{"formula": "4H-SnS₂", "sg": "P6₃mc, no. 186", "case": "at 1.5 GPa", "xc": "r2SCAN+D3(BJ)", "unit-cell edge length a [Å]": 3.639, "c-axis lattice parameter [Å]": 11.50, "ρ_calc [g cm⁻³]": 4.605, "average nearest-neighbor distance [Å]": 2.559, "shortest Sn nearest-neighbour distance [Å]": 2.558, "d_max from Sn to its first coordination shell [Å]": 2.560, "expt.": "SnS2 (berndtite-4H, P63mc) at ambient pressure: a = 3.65, c = 11.8 Å; SnS2 (α) at ambient pressure: density = 4.5 g/cm³"}
{"formula": "Pt8Ag", "sg": "I4/mmm", "xc": "r²SCAN", "unit-cell edge length a [Å]": 8.376, "c-axis lattice parameter [Å]": 3.960, "ρ_calc [g cm⁻³]": 19.95, "average nearest-neighbor distance [Å]": 2.789, "average distance between Pt and its 12 nearest neighbours [Å]": 2.795}
{"formula": "Ga₅AsSb₄", "sg": "I-4m2, no. 119", "xc": "r²SCAN", "unit-cell edge length a [Å]": 4.280, "c-axis lattice parameter [Å]": 30.12, "ρ_calc [g cm⁻³]": 5.481, "average nearest-neighbor distance [Å]": 2.606}
{"formula": "ScGaAlN3", "sg": "Imm2", "case": "+0.75% uniaxial strain along [010]", "xc": "GGA-PBEsol", "unit-cell edge length a [Å]": 2.995, "unit cell dimension b [Å]": 4.374, "c-axis lattice parameter [Å]": 8.934, "ρ_calc [g cm⁻³]": 5.211, "average nearest-neighbor distance [Å]": 2.066, "shortest N nearest-neighbour distance [Å]": 2.028}
{"formula": "CdIn₂S₄", "sg": "I4/m, no. 87", "xc": "HSE", "unit-cell edge length a [Å]": 7.486, "c-axis lattice parameter [Å]": 6.701, "ρ_calc [g cm⁻³]": 4.159, "average nearest-neighbor distance [Å]": 2.508, "average distance between In and its 4 nearest neighbours [Å]": 2.488, "expt.": "CdIn2S4 (spinel, Fd-3m): density = 4.93 g/cm³"}
{"formula": "InO", "sg": "I4/mmm, no. 139", "case": "at 4 GPa", "xc": "r²SCAN", "unit-cell edge length a [Å]": 3.872, "c-axis lattice parameter [Å]": 9.403, "ρ_calc [g cm⁻³]": 6.164, "average nearest-neighbor distance [Å]": 2.176, "shortest In nearest-neighbour distance [Å]": 2.176, "d_max from In to its first coordination shell [Å]": 2.176}
{"formula": "tetragonal double perovskite Sr₂GaSbO₆", "xc": "r²SCAN", "unit-cell edge length a [Å]": 5.535, "c-axis lattice parameter [Å]": 7.961, "ρ_calc [g cm⁻³]": 6.300, "average nearest-neighbor distance [Å]": 2.103, "expt.": "a = 5.54, c = 7.9 Å (B-site ordered tetragonal double perovskite, 300 K, laboratory powder XRD), density = 6.22 g/cm³ (tetragonal)"}
{"formula": "Ni₆BiSb", "sg": "Cmmm, no. 65", "xc": "r²SCAN", "unit-cell edge length a [Å]": 5.326, "unit cell dimension b [Å]": 7.303, "c-axis lattice parameter [Å]": 5.369, "ρ_calc [g cm⁻³]": 10.86, "average nearest-neighbor distance [Å]": 2.609}
{"formula": "Ba₃Lu₄O₉", "sg": "R32, no. 155", "case": "-1% biaxial strain in the (0001) plane", "xc": "r²SCAN", "unit-cell edge length a [Å]": 5.939, "c-axis lattice parameter [Å]": 25.03, "ρ_calc [g cm⁻³]": 8.184, "average nearest-neighbor distance [Å]": 2.261, "shortest Ba nearest-neighbour distance [Å]": 2.680, "d_max from Ba to its first coordination shell [Å]": 2.775}
{"formula": "CaCl2-type PtO₂", "case": "-4.5% uniaxial strain along [001]", "xc": "HSE", "unit-cell edge length a [Å]": 4.609, "unit cell dimension b [Å]": 4.552, "c-axis lattice parameter [Å]": 2.982, "ρ_calc [g cm⁻³]": 12.05, "average nearest-neighbor distance [Å]": 1.980, "shortest O nearest-neighbour distance [Å]": 1.980, "expt.": "PtO2 (Pnnm): a = 4.484, b = 4.539, c = 3.136 Å (experimental value quoted from Range et al. 1987, on the paper's own axes); unstrained PtO2 (phase not stated): density = 10200 kg/m³, or 10.2 g/cm³ (298 K)"}
{"formula": "YScIn₂N₄", "sg": "R3m, no. 160", "case": "-1% uniaxial strain along [0001]", "xc": "GGA-PBEsol", "unit-cell edge length a [Å]": 3.321, "c-axis lattice parameter [Å]": 31.60, "ρ_calc [g cm⁻³]": 6.926, "average nearest-neighbor distance [Å]": 2.305, "shortest Sc nearest-neighbour distance [Å]": 2.247, "d_max from Sc to its first coordination shell [Å]": 2.305}
{"formula": "In₂BP₃", "sg": "I-4m2, no. 119", "case": "-1.5% biaxial strain in the (001) plane", "xc": "r²SCAN", "unit-cell edge length a [Å]": 3.714, "c-axis lattice parameter [Å]": 17.42, "ρ_calc [g cm⁻³]": 4.608, "average nearest-neighbor distance [Å]": 2.302, "shortest B nearest-neighbour distance [Å]": 2.130, "d_max from B to its first coordination shell [Å]": 2.130}
{"formula": "Fr₂AgBiBr₂Cl₄", "sg": "I4/mmm, no. 139", "xc": "r²SCAN", "unit-cell edge length a [Å]": 7.718, "c-axis lattice parameter [Å]": 11.30, "ρ_calc [g cm⁻³]": 5.253, "average nearest-neighbor distance [Å]": 2.962}
{"formula": "MgHgS₂", "sg": "P-4m2, no. 115", "case": "at 4 GPa", "xc": "GGA-PBEsol", "unit-cell edge length a [Å]": 4.062, "c-axis lattice parameter [Å]": 5.455, "ρ_calc [g cm⁻³]": 5.331, "average nearest-neighbor distance [Å]": 2.421, "shortest Mg nearest-neighbour distance [Å]": 2.395, "d_max from Mg to its first coordination shell [Å]": 2.395}
{"formula": "Sr₂Ag₂PSb", "sg": "Amm2, no. 38", "xc": "r²SCAN", "unit-cell edge length a [Å]": 8.482, "unit cell dimension b [Å]": 4.615, "c-axis lattice parameter [Å]": 7.991, "ρ_calc [g cm⁻³]": 5.772, "average nearest-neighbor distance [Å]": 2.889, "average distance between Ag and its 3 nearest neighbours [Å]": 2.664}
{"formula": "cubic perovskite KZnF₃", "case": "at 5 GPa", "xc": "HSE", "unit-cell edge length a [Å]": 4.003, "ρ_calc [g cm⁻³]": 4.180, "average nearest-neighbor distance [Å]": 2.167, "shortest K nearest-neighbour distance [Å]": 2.831, "d_max from K to its first coordination shell [Å]": 2.831, "relative change in volume ΔV/V_0 [%]": -5.508, "expt.": "KZnF3 (E2_1 (perovskite type), Pm-3m) at ambient pressure: a = 4.06 Å; KZnF3 (perovskite, Pm-3m) at ambient pressure: density = 4.02 g/cm³"}
{"formula": "Ba₂Ag₂In", "sg": "Immm, no. 71", "xc": "r²SCAN", "unit-cell edge length a [Å]": 4.952, "unit cell dimension b [Å]": 6.324, "ρ_calc [g cm⁻³]": 6.363, "average nearest-neighbor distance [Å]": 3.162}
{"formula": "Sr₂SbBr", "sg": "R-3m, no. 166", "xc": "r²SCAN", "unit-cell edge length a [Å]": 4.802, "c-axis lattice parameter [Å]": 22.26, "ρ_calc [g cm⁻³]": 4.225, "average nearest-neighbor distance [Å]": 3.290, "average distance between Sb and its 6 nearest neighbours [Å]": 3.241}
{"formula": "HgZn2S2Te", "sg": "P3m1", "xc": "r²SCAN", "unit-cell edge length a [Å]": 4.077, "c-axis lattice parameter [Å]": 20.38, "ρ_calc [g cm⁻³]": 5.923, "average nearest-neighbor distance [Å]": 2.437}
{"formula": "SiC", "sg": "Ama2", "xc": "r²SCAN", "unit-cell edge length a [Å]": 2.986, "unit cell dimension b [Å]": 9.048, "c-axis lattice parameter [Å]": 6.649, "ρ_calc [g cm⁻³]": 2.965, "average nearest-neighbor distance [Å]": 1.740, "average nearest-neighbor distance for silicon atoms [Å]": 1.869, "expt.": "SiC (4-layer polytype, P63mc): density = 3.19 g/cm³ (ceramic, sintered, mixed 4H/6H, powder with 0.22 wt% O)"}
{"formula": "MnAl", "sg": "P4/mmm", "xc": "GGA-PBEsol", "unit-cell edge length a [Å]": 2.949, "c-axis lattice parameter [Å]": 2.845, "ρ_calc [g cm⁻³]": 5.499, "average nearest-neighbor distance [Å]": 2.524, "expt.": "a = 2.773, c = 3.608 Å (powder, synchrotron X-ray diffraction); MnAl (τ (L1_0), P4/mmm): density = 5.2 g/cm³"}
{"formula": "In₄GaP₄Sb", "sg": "Imm2, no. 44", "case": "at 6 GPa", "xc": "HSE", "unit-cell edge length a [Å]": 4.086, "unit cell dimension b [Å]": 4.088, "c-axis lattice parameter [Å]": 29.07, "ρ_calc [g cm⁻³]": 5.298, "average nearest-neighbor distance [Å]": 2.479, "shortest Sb nearest-neighbour distance [Å]": 2.689}
{"formula": "CsNaMg₂As₂", "sg": "P4mm, no. 99", "xc": "r²SCAN", "unit-cell edge length a [Å]": 4.478, "c-axis lattice parameter [Å]": 8.732, "ρ_calc [g cm⁻³]": 3.360, "average nearest-neighbor distance [Å]": 2.939, "average distance between As and its 4 nearest neighbours [Å]": 2.703}
{"formula": "SrMgO₂", "sg": "P3₁21, no. 152", "xc": "r²SCAN", "unit-cell edge length a [Å]": 5.693, "c-axis lattice parameter [Å]": 6.540, "ρ_calc [g cm⁻³]": 3.906, "average nearest-neighbor distance [Å]": 2.070, "average distance between Mg and its 4 nearest neighbours [Å]": 1.951}
{"formula": "NiWO₄", "sg": "P2/c, no. 13", "case": "-1% biaxial strain in the (001) plane", "xc": "HSE", "remark": "not the ground state", "unit-cell edge length a [Å]": 4.569, "unit cell dimension b [Å]": 5.615, "c-axis lattice parameter [Å]": 4.940, "ρ_calc [g cm⁻³]": 8.033, "average nearest-neighbor distance [Å]": 1.867, "shortest W nearest-neighbour distance [Å]": 1.786, "expt.": "NiWO4 (P2/c): a = 4.599, b = 5.661, c = 4.907 Å (powder, on the paper's own axes)"}
{"formula": "KRbMg3GeP4", "sg": "P2", "case": "+1.2% uniaxial strain along [001]", "xc": "HSE", "unit-cell edge length a [Å]": 5.969, "unit cell dimension b [Å]": 5.979, "c-axis lattice parameter [Å]": 7.747, "ρ_calc [g cm⁻³]": 2.557, "average nearest-neighbor distance [Å]": 2.681, "shortest P nearest-neighbour distance [Å]": 2.398}
{"formula": "Ga7AlN5As3", "sg": "P3m1", "case": "-3% biaxial strain in the (0001) plane", "xc": "GGA-PBEsol", "unit-cell edge length a [Å]": 6.752, "c-axis lattice parameter [Å]": 5.810, "ρ_calc [g cm⁻³]": 5.862, "average nearest-neighbor distance [Å]": 2.023, "shortest Al nearest-neighbour distance [Å]": 2.005, "d_max from Al to its first coordination shell [Å]": 2.037}
{"formula": "Ti₆Cd₂Cu", "sg": "Fmmm, no. 69", "case": "+0.75% uniaxial strain along [010]", "xc": "r²SCAN", "unit-cell edge length a [Å]": 3.956, "unit cell dimension b [Å]": 12.04, "c-axis lattice parameter [Å]": 12.98, "ρ_calc [g cm⁻³]": 6.185, "average nearest-neighbor distance [Å]": 2.777, "shortest Cu nearest-neighbour distance [Å]": 2.750}
{"formula": "Li₂SrSiO₄", "sg": "I-42m, no. 121", "xc": "HSE", "unit-cell edge length a [Å]": 5.155, "c-axis lattice parameter [Å]": 6.697, "ρ_calc [g cm⁻³]": 3.612, "average nearest-neighbor distance [Å]": 1.842, "average distance between Li and its 4 nearest neighbours [Å]": 2.020}
{"formula": "Cs₂GeP₂", "sg": "Ibam, no. 72", "case": "-1.2% biaxial strain in the (100) plane", "xc": "HSE", "unit-cell edge length a [Å]": 7.658, "unit cell dimension b [Å]": 14.17, "c-axis lattice parameter [Å]": 6.325, "ρ_calc [g cm⁻³]": 3.874, "average nearest-neighbor distance [Å]": 2.823, "shortest Ge nearest-neighbour distance [Å]": 2.354}
{"formula": "Pb4CdS3Se2", "sg": "I4mm", "case": "+2.25% biaxial strain in the (110) plane", "xc": "HSE", "unit-cell edge length a [Å]": 4.274, "c-axis lattice parameter [Å]": 30.40, "ρ_calc [g cm⁻³]": 7.151, "average nearest-neighbor distance [Å]": 2.786, "shortest Se nearest-neighbour distance [Å]": 2.783, "d_max from Se to its first coordination shell [Å]": 3.497}
{"formula": "In₇N₃As₃Sb", "sg": "Imm2, no. 44", "case": "-0.8% uniaxial strain along [001]", "xc": "r²SCAN", "unit-cell edge length a [Å]": 4.037, "unit cell dimension b [Å]": 4.057, "c-axis lattice parameter [Å]": 39.07, "ρ_calc [g cm⁻³]": 6.188, "average nearest-neighbor distance [Å]": 2.411, "shortest N nearest-neighbour distance [Å]": 2.216}